Simulation summary

1. rhombohedral indium (In) (space group R-3m): r2SCAN meta-GGA ωp 9.78 eV, Fermi velocity vF (rms) 15.9 ×10⁵ m/s, ρ0 × λ 8.37 ×10⁻¹⁶ Ω m², minimum plasma frequency 9.08 eV, maximum plasma frequency 10.12 eV, resistivity × MFP along the best axis 7.89 ×10⁻¹⁶ Ω m²; vs observed: In (I4/mmm): plasma energy = 10.9 eV (unrestricted Drude plus two-Lorentz fit)
2. monoclinic PtPdSi2 (space group P21/m): r2SCAN meta-GGA bulk modulus B0 175 GPa